Computed values

Task: estimate the hybrid DFT (HSE06) result for ordered Ga0.25Al0.75P0.25As0.75 in #38.
Answer: calculated smallest direct gap 2.040 eV

Task: estimate the hybrid DFT (HSE06) result for W4CuAl3 in #156.
Answer: calculated band gap 0.00 eV

Task: estimate the WC result for MnCrAlB2 in #12 (remark: doubtful: it includes the strain energy of another functional's geometry).
Answer: energy of mixing from Mn2AlB2 and Cr2AlB2 in the Cmmm structure -11.33 meV/atom

Task: estimate the hybrid DFT (HSE06) result for V2Os in #164 (in the unit cell of Nb2Os).
Answer: calculated band gap 0.00 eV

Q: What does optB88-vdW give for Hf4InGa in C2/m?
A: The calculated band gap is 0.00 eV.

Q: What does DFT (PBEsol) give for V3Mn in Cmmm?
A: The density of states within about 0.2 eV of the Fermi level is 0.935 states/eV per atom, the mean Fermi velocity is 3.822 10⁵ m/s, the shear modulus (Hill average) is 76.89 GPa, the Young's modulus (Hill average) is 206.9 GPa, the Poisson's ratio (Hill average) is 0.345 and the longitudinal speed of sound in a polycrystal is 6.778 km/s.

Task: estimate the hybrid DFT (HSE06) result for Sr4ZnO5 in #79.
Answer: volume 15.8 Å³ per atom

Task: estimate the hybrid DFT (HSE06) result for HfW2Si6 in #21 (remark: doubtful: the average over energy may be far from the value at the Fermi level itself, and can even change the other way).
Answer: density of states within about 0.2 eV of the Fermi level 0.142 states/eV per atom

Q: What does OFR2 give for Ta2AuMg in #123?
A: The volume is 17.7 Å³ per atom.

Q: What does DFT (r2SCAN) give for Ag2In4Ni2Bi3Sb in #5?
A: The density of states within about 0.4 eV of the Fermi level is 0.452 states/eV per atom.

Q: What does PET-OMat-S (machine-learned potential) give for W4Pd in Fmmm (remark: without LO-TO splitting)?
A: The top optical phonon is 203 cm⁻¹.

When MgO (rocksalt, Fm-3m) is measured, the highest zone-centre phonon is 401 cm⁻¹ (powder, IR absorption).
Task: estimate the DFT (PBEsol) result for magnesium monoxide in #176 (remark: without LO-TO splitting).
Answer: top optical phonon 666 cm⁻¹

Q: What does DFT (PBEsol) give for Al2BAs3 in #119 (at a pressure of 8 GPa)?
A: The volume is 18.1 Å³ per atom.

Q: What does DFT (r2SCAN) give for Sc3C in R-3c?
A: The density of states within about 0.2 eV of the Fermi level is 1.314 states/eV per atom.

Q: What does AM05 give for Cu2ZnCl4 in #111 (in the unit cell of Cu2ZnBr4)?
A: The lowest optical phonon at the zone centre (negative if imaginary) is 49.05 cm⁻¹.

Task: estimate the MS2 result for TiSeTe in #156.
Answer: density of states within about 0.2 eV of the Fermi level 0.362 states/eV per atom and mean Fermi velocity 3.476 10⁵ m/s